DFT results

orthorhombic Hf₃LaN₅ (Cmcm, orthorhombic) by r2SCANh → calculated band gap Eg 1.00 eV
Ag2InGaSe4 (I-4) by HSE06 → calculated band gap Eg 1.18 eV; vs measured: AgGa0.5In0.5Se2 (alloy, I-42d): band gap 1.4 eV (optical transmission edge)